{"compound": "V2MgO4", "space_group": "Cmcm", "system": "no spin", "method": "r2SCAN", "lattice constant a [Å]": 2.728, "lattice constant b [Å]": 9.449, "lattice constant c [Å]": 9.802, "density [g/cm³]": 4.999, "mean distance to the nearest neighbour [Å]": 1.991, "experiment": "V2MgO4 (magnesiocoulsonite, Fd-3m): density = 4.31 g/cm³"}
{"compound": "CoFeSi", "space_group": "Pnma", "method": "PBEsol", "lattice constant a [Å]": 4.800, "lattice constant b [Å]": 3.718, "lattice constant c [Å]": 7.034, "density [g/cm³]": 7.559, "mean distance to the nearest neighbour [Å]": 2.308, "shortest distance from Co to its first shell of neighbours [Å]": 2.283, "experiment": "a = 4.942, b = 3.776, c = 7.172 Å (powder, Guinier X-ray diffraction, on the paper's own axes)"}
{"compound": "In2HfBr2I4", "space_group": "C2/m", "system": "+3% biaxial strain in the (100) plane", "method": "HSE06", "lattice constant a [Å]": 13.43, "lattice constant b [Å]": 8.397, "lattice constant c [Å]": 8.400, "density [g/cm³]": 4.758, "mean distance to the nearest neighbour [Å]": 2.893, "shortest distance from Hf to its first shell of neighbours [Å]": 2.552}
{"compound": "β-GaSe", "space_group": "P63/mmc", "system": "-0.5% uniaxial strain along [0001]", "method": "HSE06+D3", "lattice constant a [Å]": 3.761, "lattice constant c [Å]": 16.30, "density [g/cm³]": 4.945, "mean distance to the nearest neighbour [Å]": 2.453, "shortest distance from Ga to its first shell of neighbours [Å]": 2.448, "longest distance from Ga to its first shell of neighbours [Å]": 2.458, "experiment": "unstrained GaSe (hexagonal, P63/mmc): density = 5.03 g/cm³; unstrained GaSe (β, hexagonal, P63/mmc): a = 3.742, c = 15.919 Å"}